PBEsol predicts that tetragonal Si<sub>3</sub>C<sub>2</sub>Ge in I-4m2, tetragonal (-4.5% (001) biaxial strain) has a unit-cell parameter a of 3.106 angstrom, a unit cell dimension c of 15.53 angstrom, a mass density of 4.009 g/cm³, a mean nearest-neighbour (NN) spacing of 1.952 angstrom, a smallest first-neighbour distance of silicon of 1.866 angstrom and a d<sub>max</sub> from Si to its first coordination shell of 1.890 angstrom.
PBEsol gives hexagonal Ni<sub>3</sub>Pd<sub>3</sub>GeSi<sub>2</sub> in P-6, hexagonal (+0.8% (0001) biaxial strain) a unit-cell parameter a of 6.199 angstrom, a unit cell dimension c of 3.423 angstrom, a mass density of 9.099 g/cm³, a mean nearest-neighbour (NN) spacing of 2.374 angstrom, a smallest first-neighbour distance of silicon of 2.315 angstrom and a d<sub>max</sub> from Si to its first coordination shell of 2.492 angstrom.
PBE predicts that monoclinic NiCoSi<sub>4</sub> in C2/m, monoclinic (-1.5% (010) biaxial strain) has a unit-cell parameter a of 12.43 angstrom, a b-axis lattice constant of 3.846 angstrom, a unit cell dimension c of 6.497 angstrom, a mass density of 4.995 g/cm³, a mean nearest-neighbour (NN) spacing of 2.293 angstrom and a smallest first-neighbour distance of silicon of 2.274 angstrom.
r2SCAN predicts that trigonal IrRu<sub>3</sub> in P-3m1, trigonal (-1% (11-20) biaxial strain) has a unit-cell parameter a of 2.699 angstrom, a unit cell dimension c of 17.05 angstrom, a mass density of 15.17 g/cm³, a mean nearest-neighbour (NN) spacing of 2.619 angstrom, a smallest first-neighbour distance of iridium of 2.651 angstrom and a d<sub>max</sub> from Ir to its first coordination shell of 2.738 angstrom.
Experiment gives unstrained SiC (2H wurtzite, P63mc) a density of 3.2 g/cm³ (single crystal, X-ray density, X-ray diffraction). PBEsol predicts that orthorhombic SiC in Pmm2, orthorhombic (+1.5% (100) biaxial strain) has a unit-cell parameter a of 2.773 angstrom, a b-axis lattice constant of 10.14 angstrom, a unit cell dimension c of 4.588 angstrom, a mass density of 3.096 g/cm³, a mean nearest-neighbour (NN) spacing of 1.790 angstrom and a smallest first-neighbour distance of silicon of 1.831 angstrom.
PBEsol predicts that cubic Ni<sub>2</sub>ZnO<sub>4</sub> in Fd-3m, cubic (+2% (111) biaxial strain) has a unit-cell parameter a of 8.218 angstrom, a mass density of 5.913 g/cm³, a mean nearest-neighbour (NN) spacing of 1.943 angstrom, a smallest first-neighbour distance of zinc of 1.957 angstrom, a d<sub>max</sub> from Zn to its first coordination shell of 1.983 angstrom and an out-of-plane strain ε<sub>⊥</sub> for the (111) orientation of -1.887 %.
PBE gives cubic InNi<sub>21</sub>FeSi<sub>6</sub> in F-43m, cubic a unit-cell parameter a of 11.14 angstrom.
In the lab, NbAlO4 (C2/m) shows a = 12.156, b = 3.735, c = 6.489 Å (X-ray powder diffraction, on the paper's own axes). PBEsol gives monoclinic NbAlO<sub>4</sub> (-1.2% strain applied along the [100] axis) a unit-cell parameter a of 12.01 angstrom, a b-axis lattice constant of 3.780 angstrom, a unit cell dimension c of 6.481 angstrom, a mass density of 4.356 g/cm³, a mean nearest-neighbour (NN) spacing of 1.855 angstrom and a smallest first-neighbour distance of niobium of 1.795 angstrom.
LDA predicts that CuPt-ordered AlGaAs<sub>2</sub> (-2.25% strain applied along the [0001] axis) has a unit-cell parameter a of 4.005 angstrom, a unit cell dimension c of 19.07 angstrom, a mass density of 4.636 g/cm³, a mean nearest-neighbour (NN) spacing of 2.415 angstrom, a smallest first-neighbour distance of gallium of 2.417 angstrom and a d<sub>max</sub> from Ga to its first coordination shell of 2.439 angstrom.
PBEsol gives InGa2B2P5 in I-4m2 (+1% biaxial strain in the (001) plane) a unit-cell parameter a of 3.613 angstrom, a unit cell dimension c of 26.64 angstrom, a mass density of 4.112 g/cm³, a mean nearest-neighbour (NN) spacing of 2.189 angstrom, a smallest first-neighbour distance of phosphorus of 2.081 angstrom and a d<sub>max</sub> from P to its first coordination shell of 2.317 angstrom.
PBEsol gives orthorhombic Na<sub>6</sub>CS in Pmmm, orthorhombic a unit-cell parameter a of 4.839 angstrom, a b-axis lattice constant of 5.204 angstrom, a unit cell dimension c of 8.347 angstrom, a mass density of 1.438 g/cm³ and a mean nearest-neighbour (NN) spacing of 2.580 angstrom.
r²SCAN+D3(BJ) gives monoclinic ReMo<sub>3</sub>S<sub>4</sub>Se<sub>4</sub> in Pm, monoclinic a unit-cell parameter a of 5.599 angstrom, a b-axis lattice constant of 3.223 angstrom, a unit cell dimension c of 12.71 angstrom, a mass density of 6.649 g/cm³, a mean nearest-neighbour (NN) spacing of 2.430 angstrom and a β (conventional cell) of 90.60 deg.
PBEsol gives monoclinic InAu<sub>3</sub>Sb in P2/m, monoclinic a unit-cell parameter a of 5.875 angstrom, a b-axis lattice constant of 4.802 angstrom, a unit cell dimension c of 7.652 angstrom, a mass density of 12.74 g/cm³, a mean nearest-neighbour (NN) spacing of 2.772 angstrom and a β (conventional cell) of 92.23 deg.
As measured, BiK3 (Fm-3m) has a = 8.805 Å (HT, BiF3 type, phase stable above 673 K). As measured, BiK3 (P63/mmc) has a density of 2.98 g/cm³. PBEsol predicts that cubic BiK<sub>3</sub> has a unit-cell parameter a of 8.548 angstrom, a mass density of 3.470 g/cm³ and a mean nearest-neighbour (NN) spacing of 3.701 angstrom.
PBE gives orthorhombic Zr<sub>2</sub>Sr<sub>2</sub>P<sub>3</sub>Cl<sub>3</sub> in Amm2, orthorhombic a unit-cell parameter a of 6.164 angstrom, a b-axis lattice constant of 6.223 angstrom, a unit cell dimension c of 13.09 angstrom, a mass density of 3.683 g/cm³, a mean nearest-neighbour (NN) spacing of 2.672 angstrom and a smallest first-neighbour distance of phosphorus of 2.293 angstrom.
When unstrained MoLiN2 (R3m) is measured, a = 2.867, c = 15.801 Å (powder, neutron diffraction). PBE gives rhombohedral MoLiN<sub>2</sub> in R3m, rhombohedral (+1% (10-10) biaxial strain) a unit-cell parameter a of 2.900 angstrom, a unit cell dimension c of 16.17 angstrom, a mass density of 5.498 g/cm³, a mean nearest-neighbour (NN) spacing of 2.094 angstrom, a smallest first-neighbour distance of nitrogen of 2.071 angstrom and a d<sub>max</sub> from N to its first coordination shell of 2.450 angstrom.
PBE gives rhombohedral ZrHfSn<sub>2</sub>O<sub>6</sub> in R3m, rhombohedral (at 6 GPa) a unit-cell parameter a of 5.849 angstrom, a unit cell dimension c of 14.29 angstrom, a mass density of 7.095 g/cm³, a mean nearest-neighbour (NN) spacing of 2.062 angstrom and an average Sn-site bond length (3 nearest neighbors) of 2.255 angstrom.
PBEsol predicts that Hf3V2N5 in R-3m (+2% biaxial strain in the (0001) plane) has a unit-cell parameter a of 3.161 angstrom, a unit cell dimension c of 36.25 angstrom, a mass density of 11.23 g/cm³, a mean nearest-neighbour (NN) spacing of 2.169 angstrom, a smallest first-neighbour distance of nitrogen of 2.129 angstrom and a d<sub>max</sub> from N to its first coordination shell of 2.267 angstrom.
rev-vdW-DF2 predicts that orthorhombic Sn<sub>6</sub>S<sub>5</sub>Se in Amm2, orthorhombic has a unit-cell parameter a of 12.40 angstrom, a b-axis lattice constant of 4.113 angstrom, a unit cell dimension c of 11.57 angstrom, a mass density of 5.355 g/cm³ and a mean nearest-neighbour (NN) spacing of 2.628 angstrom.
PBE predicts that triclinic Al<sub>2</sub>GaInSb<sub>4</sub> in P1, triclinic (ordered Cm structure with 54% unlike-atom pairs) has a unit-cell parameter a of 4.472 angstrom, a b-axis lattice constant of 7.739 angstrom, a unit cell dimension c of 7.752 angstrom, a mass density of 4.762 g/cm³ and a mean nearest-neighbour (NN) spacing of 2.709 angstrom.
r2SCAN gives trigonal HgCdSeTe in P3m1, trigonal a unit-cell parameter a of 4.505 angstrom, a unit cell dimension c of 7.362 angstrom, a mass density of 6.668 g/cm³, a mean nearest-neighbour (NN) spacing of 2.710 angstrom, a smallest first-neighbour distance of mercury of 2.729 angstrom and a d<sub>max</sub> from Hg to its first coordination shell of 2.837 angstrom.
PBEsol predicts that orthorhombic GeSi<sub>3</sub> in Pmn2<sub>1</sub>, orthorhombic (+1.5% (010) biaxial strain) has a unit-cell parameter a of 3.940 angstrom, a b-axis lattice constant of 7.705 angstrom, a unit cell dimension c of 5.564 angstrom, a mass density of 3.084 g/cm³, a mean nearest-neighbour (NN) spacing of 2.372 angstrom and a smallest first-neighbour distance of germanium of 2.406 angstrom.
Experiment gives CdSO4 (Pmn21) a = 6.558, b = 4.698, c = 4.719 Å (diffraction, on the paper's own axes). Experiment gives unstrained CdSO4 (orthorhombic, Pmn21) a density of 4.691 g/cm³. PBE gives alpha-cadmium sulfate in #31 ((100) plane strained biaxially by +3%) a unit-cell parameter a of 6.443 angstrom, a b-axis lattice constant of 5.003 angstrom, a unit cell dimension c of 5.034 angstrom, a mass density of 4.267 g/cm³, a mean nearest-neighbour (NN) spacing of 1.621 angstrom and a smallest first-neighbour distance of sulfur of 1.474 angstrom.
PBE predicts that cubic Co<sub>7</sub>Hf<sub>4</sub>Ge<sub>6</sub> in Im-3m, cubic has a unit-cell parameter a of 7.839 angstrom, a mass density of 10.77 g/cm³, a mean nearest-neighbour (NN) spacing of 2.511 angstrom, a smallest first-neighbour distance of germanium of 2.425 angstrom and a d<sub>max</sub> from Ge to its first coordination shell of 2.490 angstrom.
LDA predicts that orthorhombic Ti<sub>3</sub>CaSr<sub>2</sub>O<sub>9</sub> in Cmmm, orthorhombic (+2% strain applied along the [010] axis) has a unit-cell parameter a of 5.406 angstrom, a b-axis lattice constant of 16.63 angstrom, a unit cell dimension c of 3.830 angstrom, a mass density of 4.851 g/cm³, a mean nearest-neighbour (NN) spacing of 2.081 angstrom and a smallest first-neighbour distance of calcium of 2.703 angstrom.
r2SCAN predicts that orthorhombic Mg<sub>2</sub>Cd<sub>2</sub>S<sub>3</sub>Te in Pmmm, orthorhombic (at 4 GPa) has a unit-cell parameter a of 3.839 angstrom, a b-axis lattice constant of 5.474 angstrom, a unit cell dimension c of 7.716 angstrom, a mass density of 5.091 g/cm³, a mean nearest-neighbour (NN) spacing of 2.661 angstrom and a smallest first-neighbour distance of cadmium of 2.599 angstrom.
Measurements on NiSb (P63/mmc) find a = 3.942, c = 5.155 Å (NiAs type) and a density of 8.639 g/cm³ (breithauptite, X-ray density). PBEsol predicts that breithauptite (NiSb) in P63/mmc has a unit-cell parameter a of 3.915 angstrom, a unit cell dimension c of 5.073 angstrom, a mass density of 8.900 g/cm³ and a mean nearest-neighbour (NN) spacing of 2.564 angstrom.
Measurements on unstrained Fe (α, bcc, Im-3m) find a density of 7.87 g/cm³ (298 K). PBEsol predicts that hcp Fe (+1.5% (0001) biaxial strain) has a unit-cell parameter a of 2.464 angstrom, a unit cell dimension c of 3.810 angstrom, a mass density of 9.262 g/cm³, a mean nearest-neighbour (NN) spacing of 2.377 angstrom, a smallest first-neighbour distance of iron of 2.377 angstrom and a d<sub>max</sub> from Fe to its first coordination shell of 2.464 angstrom.
PBEsol predicts that trigonal NbYBe<sub>2</sub>Si<sub>2</sub> in P-3m1, trigonal (+2% (0001) biaxial strain) has a unit-cell parameter a of 3.797 angstrom, a unit cell dimension c of 7.215 angstrom, a mass density of 4.718 g/cm³, a mean nearest-neighbour (NN) spacing of 2.399 angstrom, a smallest first-neighbour distance of yttrium of 2.923 angstrom and a d<sub>max</sub> from Y to its first coordination shell of 2.997 angstrom.
In experiments on unstrained TiSi (orthorhombic, Pnma), the density is 4.34 g/cm³ (printed as specific gravity). PBEsol predicts that orthorhombic TiSi in Cmmm, orthorhombic (+2% strain applied along the [001] axis) has a unit-cell parameter a of 3.576 angstrom, a b-axis lattice constant of 4.110 angstrom, a unit cell dimension c of 3.864 angstrom, a mass density of 4.441 g/cm³, a mean nearest-neighbour (NN) spacing of 2.633 angstrom and a smallest first-neighbour distance of titanium of 2.633 angstrom.
PBEsol predicts that orthorhombic CuAgMg in Imma, orthorhombic has a unit-cell parameter a of 4.970 angstrom, a b-axis lattice constant of 5.457 angstrom, a unit cell dimension c of 7.219 angstrom, a mass density of 6.640 g/cm³, a mean nearest-neighbour (NN) spacing of 2.667 angstrom and a smallest first-neighbour distance of silver of 2.581 angstrom.
r2SCAN gives monoclinic Sn<sub>3</sub>GeSi<sub>3</sub> in Cm, monoclinic a unit-cell parameter a of 13.83 angstrom, a b-axis lattice constant of 4.202 angstrom, a unit cell dimension c of 12.72 angstrom, a mass density of 4.633 g/cm³, a mean nearest-neighbour (NN) spacing of 2.479 angstrom and a β (conventional cell) of 95.75 deg.